{"formula": "CoPt", "sg": "Pm-3m", "xc": "EAM (force field)", "remark": "doubtful: the cell is unstable against strain in DFT", "bulk modulus B [GPa]": 233}
{"formula": "BiSb3Se6", "case": "sheet, +1.5% biaxial strain in its plane", "xc": "HSE06@PBE", "ionization potential (IP) [eV]": 5.8}
{"formula": "Mo3P", "sg": "I-42m", "case": "+1.6% uniaxial strain along [100]", "xc": "DFT-PBE", "N(E) within ~0.4 eV of E_F [states/eV per atom]": 0.695}
{"formula": "LaYAl₂O₆", "sg": "P3̄m1", "xc": "GW (G0W0 from PBE)", "theoretical band gap [eV]": 5.1}
{"formula": "RbLaAu₄O₈", "sg": "I4̄", "case": "-2.4% equibiaxial strain in (001)", "xc": "DFT-PBEsol", "lattice constant a [Å]": 6.132, "unit-cell edge length c [Å]": 10.36, "density [g/cm3]": 9.719, "nearest-neighbor distance averaged over all atoms [Å]": 2.082, "minimum distance from Au to its nearest neighbors [Å]": 1.993, "d_max from Au to its first coordination shell [Å]": 2.008}
{"formula": "In2Ga4ScAlO12", "sg": "P1", "xc": "AM05", "theoretical minimum direct band gap [eV]": 2.227}
{"formula": "HgZnSe₂", "sg": "P3m1", "case": "uniaxially strained by +2% along [0001], zero transverse strain", "xc": "DFT-PBEsol", "theoretical band gap [eV]": 0.0}
{"formula": "Fe₂LuSi₂", "sg": "I4/mmm", "xc": "WC+SOC", "N(E) within ~0.2 eV of E_F [states/eV per atom]": 0.902}
{"formula": "Sr₂ZrNbO₆", "sg": "P4/mmm", "case": "under an applied pressure of 8 GPa", "xc": "DFT-PBE", "V/N [Å³/atom]": 13}
{"formula": "Co₃Pd", "sg": "P6̄m2", "xc": "EAM (force field)", "bulk modulus B [GPa]": 178}
{"formula": "TaNb₂WC₄", "sg": "Pmm2", "case": "+4.5% equibiaxial strain in (001)", "xc": "DFT-PBEsol", "theoretical band gap [eV]": 0.0}
{"formula": "Se₅S", "sg": "P1", "case": "+1% uniaxial deformation along [001]", "xc": "r2SCAN+D3(BJ)", "conduction-band effective mass [m0]": 0.28}
{"formula": "Al₂PAs", "sg": "P4̄m2", "case": "+1% uniaxial deformation along [110]", "xc": "MACE-MPA-0 (machine-learned potential)", "V/N [Å³/atom]": 22}
{"formula": "magnesium oxide", "case": "-2.4% uniaxial deformation along [111]", "xc": "PBE0@PBE", "theoretical minimum direct band gap [eV]": 7.596, "measured": "unstrained MgO (Fm-3m): band gap = 7.8 eV (direct)"}
{"formula": "GaAlNP", "sg": "Pmm2", "xc": "DFT-r2SCAN", "V/N [Å³/atom]": 15}
{"formula": "Hf₃SnO₈", "sg": "P4̄m2", "xc": "DFT-HSE06", "theoretical minimum direct band gap [eV]": 4.261}
{"formula": "pyrite-type RuS2", "sg": "Pa-3", "xc": "DFT-HSE06", "theoretical band gap [eV]": 1.6, "measured": "band gap = 1.3 eV (indirect)"}
{"formula": "Sr2TiPbO6", "sg": "P4/mmm", "xc": "DFT-PBE", "remark": "doubtful", "harmonic mean of the directional hole effective masses [m0]": 0.535}
{"formula": "HfZrV₂O₈", "sg": "C222", "xc": "DFT-PBEsol", "remark": "doubtful", "N(E) within ~0.4 eV of E_F [states/eV per atom]": 0.428, "spin polarization near E_F [%]": 93.92}
{"formula": "boron nitride", "sg": "P6̄m2", "case": "uniaxially strained by +1% along [112̄0], zero transverse strain", "xc": "GFN1-xTB (tight binding)", "remark": "without LO-TO splitting", "ω_max(Γ) [cm^-1]": 1232, "measured": "unstrained BN (hexagonal, AA' stacking, P63/mmc): highest zone-centre phonon = 1367 cm⁻¹ (infrared spectroscopy)"}
{"formula": "PbSi₅Ge₆", "sg": "P3m1", "case": "-2% uniaxial deformation along [0001]", "xc": "RPBE", "N(E) within ~0.4 eV of E_F [states/eV per atom]": 0.095, "E_strain [meV per atom]": 2.584, "uniaxial normal stress (compression negative) [GPa]": -1.854}
{"formula": "AuSi₄", "sg": "Ccce", "case": "under an applied pressure of 5 GPa", "xc": "r2SCAN+SOC", "theoretical band gap [eV]": 0.0}
{"formula": "cadmium germanium arsenide", "sg": "I4̄2d", "case": "lattice fixed to that of CdSiAs₂", "xc": "optB88-vdW", "lowest ω_opt(Γ) (< 0 if imaginary) [cm^-1]": 24.05}
{"formula": "Fe₄C", "sg": "Pm3̄m", "xc": "DFT (LDA)", "remark": "doubtful", "magnetization M [μ_B/atom]": 1.0}
{"formula": "Mo₃ReS₅Se₃", "sg": "P3m1", "xc": "DFT-HSE06", "maximum site-projected spin moment [Bohr magnetons]": 0.533}
{"formula": "BaSrFeH₆", "sg": "F4̄3m", "xc": "DFT-PBEsol", "V/N [Å³/atom]": 12}
{"formula": "Sr2YSbO6", "sg": "I4/m", "xc": "MACE-MPA-0 (machine-learned potential)", "E_form [eV/atom]": -2.8}
{"formula": "Hf3ZrS8", "sg": "C2/m", "xc": "PET-OMat-S+D3(BJ) (machine-learned potential)", "V/N [Å³/atom]": 22}
{"formula": "CsKMgS₂", "sg": "P4̄m2", "xc": "PBEsol+SOC", "conduction-band effective mass [m0]": 0.41}
{"formula": "MgSnN2", "sg": "R3m", "case": "at 2.5 GPa", "xc": "DFT-PBE", "lattice constant a [Å]": 3.416, "unit-cell edge length c [Å]": 16.83, "density [g/cm3]": 5.011, "nearest-neighbor distance averaged over all atoms [Å]": 2.052, "minimum distance from Sn to its nearest neighbors [Å]": 2.003, "d_max from Sn to its first coordination shell [Å]": 2.148}
{"formula": "BiPbGeTaO6", "sg": "F-43m", "xc": "WC", "V/N [Å³/atom]": 15}
{"formula": "IrAl₂", "sg": "Fm3̄m", "xc": "DFT-PBEsol", "remark": "without LO-TO splitting", "ω_max(Γ) [cm^-1]": 326}